Calculated properties

Compound & Symmetry & Case & Theory & Remark & Result & measured \\
\hline
Ta2ScLaO8 & #8 & ε_[100] = -1%, uniaxial & BLYP & doubtful & electron effective mass m* 1.53 m_0 & - \\
KAsO2 & #57 & - & PW91 & - & atomic volume 19.4 A^3/atom & volume = 18.03 Å³/atom (diffraction) \\
NbAg & Cmmm & - & MACE-MPA-0 (machine-learned potential) & doubtful: it relaxed to a cell whose proportions differ from the given one's by over 8% & bulk elastic modulus 139 GPa & - \\
Sn4SiGe5 & #44 & - & rev-vdW-DF2 & - & atomic volume 28.1 A^3/atom & - \\